crystal; symmetry; theory; result; observed
Pd2Ni2Ti3P4; Pm; r2SCAN; "plasma frequency 1.10 eV; rms Fermi velocity 1.72 ×10⁵ m/s; resistivity times mean free path 77.5 ×10⁻¹⁶ Ω m²; lowest plasma frequency 0.90 eV; highest plasma frequency 1.34 eV; resistivity times mean free path along best axis 59.0 ×10⁻¹⁶ Ω m²"; -
NiMn2O6; P-31m; r²SCAN+U; "plasma frequency 1.35 eV; rms Fermi velocity 1.61 ×10⁵ m/s; resistivity times mean free path 44.8 ×10⁻¹⁶ Ω m²; lowest plasma frequency 1.21 eV; highest plasma frequency 1.60 eV; resistivity times mean free path along best axis 31.9 ×10⁻¹⁶ Ω m²"; -
ZnIrTi4; P4/mmm; r2SCAN; "plasma frequency 3.58 eV; rms Fermi velocity 3.47 ×10⁵ m/s; resistivity times mean free path 14.3 ×10⁻¹⁶ Ω m²; lowest plasma frequency 2.25 eV; highest plasma frequency 4.08 eV; resistivity times mean free path along best axis 11.0 ×10⁻¹⁶ Ω m²"; -
Cr6CN2; P-31m; r2SCAN; "plasma frequency 2.55 eV; rms Fermi velocity 2.68 ×10⁵ m/s; resistivity times mean free path 21.4 ×10⁻¹⁶ Ω m²; lowest plasma frequency 2.31 eV; highest plasma frequency 2.98 eV; resistivity times mean free path along best axis 16.0 ×10⁻¹⁶ Ω m²"; -
Ga9Rh2Mg3; Immm; r2SCAN; "plasma frequency 4.66 eV; rms Fermi velocity 7.15 ×10⁵ m/s; resistivity times mean free path 17.6 ×10⁻¹⁶ Ω m²; lowest plasma frequency 3.52 eV; highest plasma frequency 6.09 eV; resistivity times mean free path along best axis 10.6 ×10⁻¹⁶ Ω m²"; -
δ-HfN; -; r2SCAN; "plasma frequency 9.34 eV; rms Fermi velocity 11.3 ×10⁵ m/s; resistivity times mean free path 6.58 ×10⁻¹⁶ Ω m²"; HfN (Fm-3m): plasma energy 8.09 eV (film, 295 K, Drude-Lorentz fit to published optical spectra)
AgCo3La6; P21/m; r2SCAN; "plasma frequency 1.64 eV; rms Fermi velocity 2.07 ×10⁵ m/s; resistivity times mean free path 41.7 ×10⁻¹⁶ Ω m²; lowest plasma frequency 1.27 eV; highest plasma frequency 2.00 eV; resistivity times mean free path along best axis 30.3 ×10⁻¹⁶ Ω m²"; -
Sc5ZrRh6; Cmmm; r2SCAN; "plasma frequency 4.39 eV; rms Fermi velocity 4.91 ×10⁵ m/s; resistivity times mean free path 13.9 ×10⁻¹⁶ Ω m²; lowest plasma frequency 4.07 eV; highest plasma frequency 4.61 eV; resistivity times mean free path along best axis 12.9 ×10⁻¹⁶ Ω m²"; -
SnGa6Mg; P4/mmm; r2SCAN; "plasma frequency 9.01 eV; rms Fermi velocity 12.9 ×10⁵ m/s; resistivity times mean free path 8.18 ×10⁻¹⁶ Ω m²; lowest plasma frequency 8.84 eV; highest plasma frequency 9.09 eV; resistivity times mean free path along best axis 8.15 ×10⁻¹⁶ Ω m²"; -
Ru2AgSrO8; C2/m; r2SCAN; "plasma frequency 0.79 eV; rms Fermi velocity 0.92 ×10⁵ m/s; resistivity times mean free path 80.4 ×10⁻¹⁶ Ω m²; lowest plasma frequency 0.54 eV; highest plasma frequency 1.08 eV; resistivity times mean free path along best axis 45.9 ×10⁻¹⁶ Ω m²"; -
AgPdMg; P63/mmc; r2SCAN; "plasma frequency 7.71 eV; rms Fermi velocity 10.9 ×10⁵ m/s; resistivity times mean free path 9.28 ×10⁻¹⁶ Ω m²; lowest plasma frequency 7.47 eV; highest plasma frequency 8.15 eV; resistivity times mean free path along best axis 8.25 ×10⁻¹⁶ Ω m²"; -
AuCu5Pt6; Immm; r2SCAN; "plasma frequency 5.59 eV; rms Fermi velocity 4.44 ×10⁵ m/s; resistivity times mean free path 8.52 ×10⁻¹⁶ Ω m²; lowest plasma frequency 5.22 eV; highest plasma frequency 5.83 eV; resistivity times mean free path along best axis 7.70 ×10⁻¹⁶ Ω m²"; -
Ir9Y2Ca; R-3m; r2SCAN; "plasma frequency 3.12 eV; rms Fermi velocity 2.78 ×10⁵ m/s; resistivity times mean free path 15.3 ×10⁻¹⁶ Ω m²; lowest plasma frequency 3.03 eV; highest plasma frequency 3.17 eV; resistivity times mean free path along best axis 15.0 ×10⁻¹⁶ Ω m²"; -
Pd5LaSrGe2; P4/mmm; r2SCAN; "plasma frequency 4.58 eV; rms Fermi velocity 4.94 ×10⁵ m/s; resistivity times mean free path 13.0 ×10⁻¹⁶ Ω m²; lowest plasma frequency 4.33 eV; highest plasma frequency 4.70 eV; resistivity times mean free path along best axis 12.1 ×10⁻¹⁶ Ω m²"; -
AuAg3La; I4mm; r2SCAN; "plasma frequency 4.34 eV; rms Fermi velocity 6.33 ×10⁵ m/s; resistivity times mean free path 17.4 ×10⁻¹⁶ Ω m²; lowest plasma frequency 4.09 eV; highest plasma frequency 4.80 eV; resistivity times mean free path along best axis 14.1 ×10⁻¹⁶ Ω m²"; -
HgIrAc2; R-3m; r2SCAN; "plasma frequency 3.64 eV; rms Fermi velocity 4.56 ×10⁵ m/s; resistivity times mean free path 18.2 ×10⁻¹⁶ Ω m²; lowest plasma frequency 3.60 eV; highest plasma frequency 3.71 eV; resistivity times mean free path along best axis 17.5 ×10⁻¹⁶ Ω m²"; -
Zn9Co2Zr3; Immm; r2SCAN; "plasma frequency 3.25 eV; rms Fermi velocity 3.58 ×10⁵ m/s; resistivity times mean free path 18.4 ×10⁻¹⁶ Ω m²; lowest plasma frequency 2.55 eV; highest plasma frequency 3.55 eV; resistivity times mean free path along best axis 15.5 ×10⁻¹⁶ Ω m²"; -
AgPtLa6; I4/mmm; r2SCAN; "plasma frequency 2.55 eV; rms Fermi velocity 2.68 ×10⁵ m/s; resistivity times mean free path 22.4 ×10⁻¹⁶ Ω m²; lowest plasma frequency 1.24 eV; highest plasma frequency 2.99 eV; resistivity times mean free path along best axis 16.8 ×10⁻¹⁶ Ω m²"; -
ScMnPd2; P4/mmm; r2SCAN; "plasma frequency 4.44 eV; rms Fermi velocity 4.94 ×10⁵ m/s; resistivity times mean free path 13.2 ×10⁻¹⁶ Ω m²; lowest plasma frequency 3.79 eV; highest plasma frequency 5.51 eV; resistivity times mean free path along best axis 9.50 ×10⁻¹⁶ Ω m²"; -
HfPS; Immm; r2SCAN; "plasma frequency 1.86 eV; rms Fermi velocity 4.05 ×10⁵ m/s; resistivity times mean free path 63.0 ×10⁻¹⁶ Ω m²; lowest plasma frequency 0.82 eV; highest plasma frequency 2.95 eV; resistivity times mean free path along best axis 26.7 ×10⁻¹⁶ Ω m²"; -
Ir2ScY; Cmmm; r2SCAN; "plasma frequency 4.84 eV; rms Fermi velocity 7.35 ×10⁵ m/s; resistivity times mean free path 16.8 ×10⁻¹⁶ Ω m²; lowest plasma frequency 4.27 eV; highest plasma frequency 5.77 eV; resistivity times mean free path along best axis 10.5 ×10⁻¹⁶ Ω m²"; -
LaCo3Si7; R-3c; r2SCAN; "plasma frequency 1.77 eV; rms Fermi velocity 2.99 ×10⁵ m/s; resistivity times mean free path 52.8 ×10⁻¹⁶ Ω m²; lowest plasma frequency 1.43 eV; highest plasma frequency 1.91 eV; resistivity times mean free path along best axis 44.9 ×10⁻¹⁶ Ω m²"; -
BiPtNi; P-3m1; r²SCAN+rVV10; "plasma frequency 3.88 eV; rms Fermi velocity 4.41 ×10⁵ m/s; resistivity times mean free path 16.7 ×10⁻¹⁶ Ω m²; lowest plasma frequency 2.74 eV; highest plasma frequency 4.33 eV; resistivity times mean free path along best axis 13.8 ×10⁻¹⁶ Ω m²"; -
Pt4Pd3Fe; I4/mmm; r2SCAN; "plasma frequency 5.31 eV; rms Fermi velocity 4.91 ×10⁵ m/s; resistivity times mean free path 10.3 ×10⁻¹⁶ Ω m²; lowest plasma frequency 4.14 eV; highest plasma frequency 5.80 eV; resistivity times mean free path along best axis 8.79 ×10⁻¹⁶ Ω m²"; -